Simulation summary

[MEAM (force field)] B2 CuPd in Pm-3m: volume per atom = 12.7 Å^3/atom; vs experiment: volume 13.34 Å³/atom (diffraction)
[PET-OMAD-S+D3(BJ) (machine-learned potential)] orthorhombic Bi2O5Si in Cmc21, uniaxial strain ε = -1% along [100]: volume per atom = 13.4 Å^3/atom